Computed values

InAlSn3N4 (space group P3m1) was studied in r2SCAN+rVV10, where its volume equals 16.5 Å³ per atom.
Cu<sub>4</sub>FeAl<sub>3</sub>O<sub>8</sub> (space group No. 166) was studied in r2SCAN+U, where its modulus of elasticity in shear equals 73 GPa and its modulus of elasticity equals 194 GPa.
Within r2SCAN meta-GGA, Sr2Fe3As2O2 (space group I4/mmm) is found to have a crystal density of 5.71 g/cm³ and an E<sub>coh</sub> of 4.61 eV/atom.
Within r2SCAN+rVV10, GeTa2Te6 (space group R-3m) is found to have a magnetic moment of 0.00 Bohr magnetons per atom.
Hg4SiO4 (space group I41/a) was studied in r2SCAN+rVV10, where its volume equals 17.0 Å³ per atom.
Within r2SCAN+U, Ni<sub>9</sub>O<sub>10</sub> (space group No. 2) is found to have a formation energy of -1.14 eV/atom.
In experiments on AsF5 (P63/mmc), the volume is 15.42 Å³/atom (diffraction). arsenic pentafluoride (space group No. 194) was studied in r2SCAN+rVV10, where its volume equals 13.7 Å³ per atom.
Y<sub>2</sub>MoO<sub>6</sub> (space group No. 113) was studied in r2SCAN+rVV10, where its crystal density equals 5.28 g/cm³ and its E<sub>coh</sub> equals 6.76 eV/atom.
Within r2SCAN meta-GGA, AlMoO<sub>3</sub> (space group No. 148) is found to have a crystal density of 5.83 g/cm³, a formation energy with respect to competing phases of 54 meV atom⁻¹ and an E<sub>coh</sub> of 6.10 eV/atom.
Within r2SCAN+U+rVV10, FeRhO2(SO4) (space group C222) is found to have a volume of 13.9 Å³ per atom.
Within r2SCAN+U, SrCuF<sub>4</sub> (space group No. 140) is found to have a crystal density of 4.45 g/cm³ and a formation energy with respect to competing phases of -9 meV atom⁻¹.
Within HSE06 hybrid DFT, HgTeO<sub>2</sub>F<sub>2</sub> (space group No. 63) is found to have a calculated minimum direct energy gap of 4.77 eV and a calculated band gap in the presence of spin-orbit coupling of 4.68 eV.
Within r2SCAN+rVV10, ErH₂Cl (space group P-3m1) (spin polarisation off) is found to have a crystal density of 6.15 g/cm³.
Measurements on CuAl2O4 (Fd-3m) find a formation enthalpy of -1824 kJ/mol (powder, DSC of the reaction with CO). Within r2SCAN+U, CuAl2O4 (space group P42/mcm) is found to have a formation energy of -2.49 eV/atom.
The (510) surface of Ni2Pd3 (space group I4/mmm) was studied in r2SCAN meta-GGA, where its electron work function equals 4.77 eV.
Within r2SCAN meta-GGA, BaFe<sub>2</sub>GeSe<sub>6</sub> (space group No. 18) is found to have a largest site-resolved magnetic moment of 3.44 μB, a saturation magnetic polarisation J<sub>s</sub> of 0.00 T and a magnetic energy difference ΔE = E<sub>other</sub> − E<sub>FM</sub> (lowest-energy other order) of -490 meV per magnetic atom.
As measured, CuScS2 (P3m1) has a smallest direct gap of 2.3 eV (optical absorption). Within HSE06 hybrid DFT, CuScS<sub>2</sub> (space group No. 156) is found to have a calculated minimum direct energy gap of 2.76 eV, a crystal density of 3.89 g/cm³ and a formation energy with respect to competing phases of -27 meV atom⁻¹.
Si<sub>3</sub>As<sub>2</sub>Se<sub>3</sub> (space group No. 5) was studied in r2SCAN+rVV10, where its magnetic moment equals 0.00 Bohr magnetons per atom.
Within r2SCAN meta-GGA, Ba4MnFeWSbO12 (space group P42mc) is found to have a largest site-resolved magnetic moment of 4.02 μB, a saturation magnetic polarisation J<sub>s</sub> of 0.00 T and a magnetic energy difference ΔE = E<sub>other</sub> − E<sub>FM</sub> (lowest-energy other order) of -135 meV per magnetic atom.
Within r2SCAN+rVV10, YWSbO<sub>7</sub> (space group No. 2) is found to have a crystal density of 6.99 g/cm³ and an E<sub>coh</sub> of 6.10 eV/atom.
GaSnO2 (space group P-3) was studied in r2SCAN+rVV10, where its crystal density equals 5.91 g/cm³, its formation energy with respect to competing phases equals 77 meV atom⁻¹, its E<sub>coh</sub> equals 4.68 eV/atom and its density of states at the Fermi level equals 0.08 per eV per atom.
ZrCo<sub>2</sub>Ag (space group No. 123) was studied in r2SCAN meta-GGA, where its magnetic moment equals 0.21 Bohr magnetons per atom.
In the lab, CuSiO3 (R-3) shows a volume of 15.50 Å³/atom (diffraction). copper metasilicate (space group No. 51) was studied in r2SCAN+U, where its volume equals 12.7 Å³ per atom.
When MnTe (P63/mmc) is measured, the ordered moment is 5 μB (NiAs type, for Mn). Within r2SCAN+rVV10, α-manganese telluride is found to have a largest site-resolved magnetic moment of 4.35 μB, a saturation magnetic polarisation J<sub>s</sub> of 0.00 T and a magnetic energy difference ΔE = E<sub>other</sub> − E<sub>FM</sub> (lowest-energy other order) of -163 meV per magnetic atom.